Experimentally, unstrained TlI (Cmcm) has an electronic permittivity of 7.7 (square of refractive index, labelled sodium D line). We ran r2SCAN on TlI (Fm-3m) (+1% biaxial strain in the (001) plane, other dimensions held) and found that its mean electronic relative permittivity is 4.972.
We ran PBEsol on a two-dimensional (2D) nanosheet of BO2N (+1% uniaxial strain in its plane, at right angles to a shortest lattice vector) (remark: doubtful) and found that its ionization energy is 7.51 eV.
When Ta5Ge3 (I4/mcm) is calculated with PBEsol, the density of states within about 0.4 eV of the Fermi level is 0.382 states/eV per atom.
When SnO2 (P42/nmc) is calculated with r2SCAN (remark: doubtful: the cell is unstable against strain in DFT), the elastic constant C11 is 286.3 GPa, the elastic constant C12 is 271.2 GPa, the elastic constant C13 is 72.01 GPa, the elastic constant C33 is 199.9 GPa and the elastic constant C44 is -28.01 GPa.
As measured, Co (Fm-3m) has a C12 of 160 GPa (298 K), a C44 of 92 GPa (298 K) and a Poisson's ratio of 0.337 (β (fcc), 298 K). As measured, Co (P63/mmc) has a transverse speed of sound of 3000 m/s. As measured, Co (cubic close-packed (fcc), nanocrystalline, Fm-3m) has an ordered moment of 1.8 μB (film, 21.6 nm, for Co, 300 K, SQUID magnetometry). As measured, Co (hcp, P63/mmc) has a longitudinal speed of sound of 5.73 km/s (293 K). When fcc Co is calculated with PBEsol, the elastic constant C12 is 195.8 GPa, the elastic constant C44 is 162.9 GPa, the largest spin moment on one atom is 1.631 μB, the Poisson's ratio (Hill average) is 0.295, the longitudinal speed of sound in a polycrystal is 6.467 km/s and the transverse speed of sound in a polycrystal is 3.488 km/s.
We ran optB86b-vdW on Ru2Ni (Cmme) (on the lattice of Fe2Ni) and found that its calculated band gap is 0.00 eV.
As measured, unstrained HfO2 (phase not stated) has a band gap of 5.9 eV. When HfO2 (C2/m) (+0.8% biaxial strain in the (100) plane) is calculated with PBE, the calculated band gap is 4.79 eV.
We ran SCAN on NbSTe (R3m) (remark: doubtful: it includes the strain energy of another functional's geometry) and found that its formation energy is -0.81 eV per atom.
When LaRh3 (R-3m) (-1% uniaxial strain along [11-20]) is calculated with PET-OMat-S (machine-learned potential), the energy relative to the unstrained cell is 0.724 meV/atom and the uniaxial stress, positive in tension is -1.290 GPa.
We ran PBEsol on L21 MnFe2Al and found that its mean Fermi velocity is 1.192 10⁵ m/s and its largest spin moment on one atom is 2.203 μB.
Measurements on AgInTe2 (I-42d) find a formation enthalpy of -123 kJ/mol. We ran r2SCAN on AgInTe2 (P4/mmm) and found that its formation energy is -0.23 eV per atom.
Experiment gives unstrained TiZrO4 (alloy, Pbcn) a band gap of 3.65 eV (diffuse reflectance at room temperature). When TiZrO4 (I-4m2) (on the lattice of HfZrO4) is calculated with PBE, the calculated smallest direct gap is 2.240 eV.
When Ta2WMoSe8 (P3m1) is calculated with LDA (remark: doubtful: it includes the strain energy of another functional's geometry), the formation energy is -0.73 eV per atom.
Experiment gives LiBr (Fm-3m) a band gap of 7.6 eV (rock salt, mostly low-temperature values). We ran HSE06 on B1 LiBr and found that its calculated smallest direct gap is 6.352 eV.
When Ba2ZrSnO6 (P4/mmm) is calculated with RPBE, the electron effective mass is 0.32 electron masses.
When Zn6P3As (R-3m) is calculated with RPBE, the density of states within about 0.2 eV of the Fermi level is 0.130 states/eV per atom.
As measured, Mn3PtN (Pm-3m) at ambient pressure has a volume of 12.53 Å³/atom (diffraction). When Mn3PtN (R-3m) (at 16 GPa) is calculated with PBEsol, the volume is 10.1 Å³ per atom.
When Co2NiSi6 (I4/mmm) (+2.4% biaxial strain in the (001) plane) is calculated with PBE, the strain normal to the (001) plane is -2.714 %.
When SiC (4-layer polytype, P63mc) is measured, the Young's modulus is 405 GPa (ceramic, mixed 4H/6H, powder with 3.36 wt% O, 3.15 g/cm3). When SiC (phase not stated) is measured, the shear modulus is 192 GPa. When SiC (P-6m2) (started as P-6m2) is calculated with rev-vdW-DF2, the shear modulus (Hill average) is 61.38 GPa, the Young's modulus (Hill average) is 151.2 GPa, the elastic constant C11 is 521.1 GPa, the elastic constant C12 is 172.1 GPa and the elastic constant C13 is 3.33 GPa.
When rhombohedral V2O3 (+2% uniaxial strain along [1-100]) is calculated with r2SCAN, the magnetic moment is 0.00 μB per atom.
In the lab, BaSrTi2O6 (alloy, Pm-3m) shows a band gap of 3.46 eV (film, optical absorption edge). When BaSrTi2O6 (Amm2) is calculated with PBE, the calculated band gap is 2.15 eV.
When In3Ga2AlN6 (P3m1) (+3% uniaxial strain along [11-20]) is calculated with GFN1-xTB (tight binding), the energy relative to the unstrained cell is 3.919 meV/atom and the uniaxial stress, positive in tension is 2.929 GPa.
When CuBiTe2 (R-3m) (at 6 GPa) is calculated with PET-OMAD-S (machine-learned potential), the volume is 23.6 Å³ per atom.
When RuCoSi4 (R-3m) is calculated with MACE-MPA-0 (machine-learned potential), the volume is 14.0 Å³ per atom.